Computed values

Q: What does HSE03 give for HfSn3S8 [P-4m2] (at 4.5 GPa)?
A: The calculated band gap is 0.20 eV.

Task: estimate the SevenNet-0 (machine-learned potential) result for CaSe₃ [Pmm2].
Answer: formation energy -0.88 eV per atom

Task: estimate the DFT-PBE result for AlN (aluminium nitride) [F4̄3m].
Answer: electron effective mass 0.38 electron masses

Task: estimate the PBE+U result for NaV2TiF11 [C2/m].
Answer: largest spin moment on one atom 1.880 μB

Q: What does DFT-PBEsol give for ordered HgS₀.₂₅Se₀.₇₅ [Cm]?
A: The formation energy is -0.18 eV per atom.

Q: What does DFT-r2SCAN give for CdZnO2 [Cm] (started as Cm (form 1))?
A: The shortest distance from Cd to another atom is 2.141 Å.

Q: What does MS2 give for a nanosheet of PtS₂Se₂Zr (uniaxial strain εxx = +3%, x ∥ shortest lattice vector)?
A: The electron effective mass is 0.42 electron masses.

Q: What does PET-OMAD-S (machine-learned potential) give for ordered NiGe₀.₅Si₀.₅ [P2₁/m] (under 5 GPa)?
A: The volume is 12.1 Å³ per atom.

Task: estimate the DFT-PBEsol result for Li₃Sb (trilithium antimonide) [Fm3̄m].
Answer: density 3.461 g/cm³, mean distance to the nearest neighbour 2.811 Å, lattice constant a 6.492 Å and mean distance from the Li site to its 8 nearest neighbours 2.811 Å
Measurements on it find a density of 3.34 g/cm³ (β, X-ray density) and a = 6.572 Å (powder).

Q: What does PET-MAD-S 1.6 (machine-learned potential) give for α-lithium aluminium oxide (+2.4% biaxial strain parallel to (0001))?
A: The volume is 8.3 Å³ per atom.
Experiment gives unstrained LiAlO2 (P41212) a volume of 10.52 Å³/atom (diffraction).

Q: What does r²SCAN+D3(BJ) give for ordered InSe₀.₇₅S₀.₂₅ [R3m] (-1.6% biaxial strain parallel to (0001))?
A: The hole mass (harmonic mean over directions) is 0.232 m_e.

Task: estimate the DFT-r2SCAN result for AlGaSe₃ [R32].
Answer: calculated smallest direct gap 0.460 eV

Task: estimate the revPBE result for NNaSn [P6₃mc] (uniaxially strained by -3% along [0001]).
Answer: volume 17.9 Å³ per atom
Measurements on unstrained NNaSn (P63mc) find a volume of 17.44 Å³/atom (220 K, diffraction).

Task: estimate the PET-MAD-S 1.6 (machine-learned potential) result for B₃GaP₄ [Cm] (remark: without LO-TO splitting).
Answer: highest zone-center phonon 762 cm⁻¹

Q: What does PBEsol+D3 give for In4P2AsSb [R3m]?
A: The formation energy is -0.12 eV per atom.

Task: estimate the DFT-PBEsol result for InAlP2 [P-4m2] (-2% uniaxial strain along [001]) (remark: without LO-TO splitting).
Answer: highest zone-center phonon 417 cm⁻¹